{"compound": "rock-salt lithium chloride", "space_group": "Fm-3m, cubic", "system": "uniaxial strain ∥ [111]: -2%", "method": "r²SCAN", "remark": "doubtful", "lattice constant a [Å]": 5.098, "mean distance to the nearest neighbour [Å]": 2.549, "shortest distance from Cl to its first shell of neighbours [Å]": 2.549, "longest distance from Cl to its first shell of neighbours [Å]": 2.549, "expt.": "unstrained LiCl (rock-salt (B1), Fm-3m): a = 5.13 Å (298 K)"}
{"compound": "hexagonal titanium orthosilicate", "space_group": "P63, hexagonal", "system": "at a pressure of 12 GPa", "method": "GGA-PBE", "lattice constant a [Å]": 4.774, "lattice constant c [Å]": 9.085, "density [g/cm³]": 2.592, "mean distance to the nearest neighbour [Å]": 1.636, "mean distance from the Ti site to its 4 nearest neighbours [Å]": 1.787}
{"compound": "monoclinic Zn6TeS2Se3", "space_group": "C2, monoclinic", "method": "GGA-PBEsol", "lattice constant a [Å]": 12.55, "lattice constant b [Å]": 5.609, "lattice constant c [Å]": 7.947, "density [g/cm³]": 5.135, "mean distance to the nearest neighbour [Å]": 2.380, "β of the conventional cell [°]": 108.4}
{"compound": "hexagonal Al4SbPS3", "space_group": "P-6m2, hexagonal", "system": "at a pressure of 4 GPa", "method": "GGA-PBE", "lattice constant a [Å]": 7.569, "lattice constant c [Å]": 3.633, "density [g/cm³]": 3.288, "mean distance to the nearest neighbour [Å]": 2.419, "shortest distance from P to its first shell of neighbours [Å]": 2.319, "longest distance from P to its first shell of neighbours [Å]": 2.319}
{"compound": "Ta2NbRu3", "space_group": "P4/mmm", "method": "GGA-PBE", "lattice constant a [Å]": 3.074, "lattice constant c [Å]": 10.22, "density [g/cm³]": 13.03, "mean distance to the nearest neighbour [Å]": 2.711, "shortest distance from Nb to its first shell of neighbours [Å]": 2.877, "longest distance from Nb to its first shell of neighbours [Å]": 3.416}
{"compound": "Na4SnO3", "space_group": "Cc", "method": "r²SCAN", "lattice constant a [Å]": 5.784, "lattice constant b [Å]": 16.58, "lattice constant c [Å]": 5.851, "density [g/cm³]": 3.260, "mean distance to the nearest neighbour [Å]": 2.165, "β of the conventional cell [°]": 110.1}
{"compound": "LaLuCO", "space_group": "R3m", "method": "GGA-PBEsol", "lattice constant a [Å]": 3.552, "lattice constant c [Å]": 17.60, "density [g/cm³]": 8.857, "mean distance to the nearest neighbour [Å]": 2.453, "shortest distance from C to its first shell of neighbours [Å]": 2.457, "longest distance from C to its first shell of neighbours [Å]": 2.532}
{"compound": "BiSbN2Cl2", "space_group": "Cmmm", "method": "GGA-PBE", "lattice constant a [Å]": 7.286, "lattice constant b [Å]": 10.21, "lattice constant c [Å]": 3.262, "density [g/cm³]": 5.878, "mean distance to the nearest neighbour [Å]": 2.354, "shortest distance from N to its first shell of neighbours [Å]": 2.105}
{"compound": "orthorhombic Pr2GdNSe3", "space_group": "Pnma, orthorhombic", "method": "PBE+U", "lattice constant a [Å]": 12.96, "lattice constant b [Å]": 4.131, "lattice constant c [Å]": 13.45}
{"compound": "trigonal ordered Sn0.5Si0.5C", "space_group": "P3m1, trigonal", "method": "GGA-PBEsol", "lattice constant a [Å]": 3.314, "lattice constant c [Å]": 5.486, "density [g/cm³]": 5.437, "mean distance to the nearest neighbour [Å]": 1.954, "shortest distance from Sn to its first shell of neighbours [Å]": 2.095, "longest distance from Sn to its first shell of neighbours [Å]": 2.197}
{"compound": "trigonal Ba3SrTa2O9", "space_group": "P-3m1, trigonal", "system": "biaxially strained by +1% in the (11-20) plane", "method": "GGA-PBEsol", "lattice constant a [Å]": 5.977, "lattice constant c [Å]": 7.651, "density [g/cm³]": 7.113, "mean distance to the nearest neighbour [Å]": 2.179, "shortest distance from Ba to its first shell of neighbours [Å]": 2.872, "longest distance from Ba to its first shell of neighbours [Å]": 3.008, "expt.": "unstrained Ba3SrTa2O9 (P-3m1): a = 5.95, c = 7.47 Å (powder)"}
{"compound": "cubic Li2Co3CuB", "space_group": "Fd-3m, cubic", "method": "GGA-PBE", "lattice constant a [Å]": 10.48}
{"compound": "monoclinic ordered Ta0.5Nb0.5N", "space_group": "Cm, monoclinic", "method": "r²SCAN", "lattice constant a [Å]": 13.26, "lattice constant b [Å]": 3.162, "lattice constant c [Å]": 5.461, "density [g/cm³]": 9.608, "mean distance to the nearest neighbour [Å]": 1.970, "β of the conventional cell [°]": 114.3}
{"compound": "trigonal Ru4Ir", "space_group": "P-3m1, trigonal", "system": "uniaxial strain ∥ [0001]: -1%", "method": "GGA-PBE", "lattice constant a [Å]": 2.734, "lattice constant c [Å]": 21.37, "density [g/cm³]": 14.31, "mean distance to the nearest neighbour [Å]": 2.644, "shortest distance from Ir to its first shell of neighbours [Å]": 2.671, "longest distance from Ir to its first shell of neighbours [Å]": 2.740}
{"compound": "trigonal HfPtSe4", "space_group": "P-3m1, trigonal", "method": "PBE+D3(BJ)", "lattice constant a [Å]": 3.719, "lattice constant c [Å]": 11.22, "density [g/cm³]": 8.519, "mean distance to the nearest neighbour [Å]": 2.591}
{"compound": "Mn2FeCo3Ni6", "space_group": "Pmm2", "system": "+1.6% biaxial strain in the (001) plane", "method": "GGA-PBE", "lattice constant a [Å]": 3.603, "lattice constant b [Å]": 3.606, "lattice constant c [Å]": 10.52, "density [g/cm³]": 8.439, "mean distance to the nearest neighbour [Å]": 2.498, "shortest distance from Mn to its first shell of neighbours [Å]": 2.491}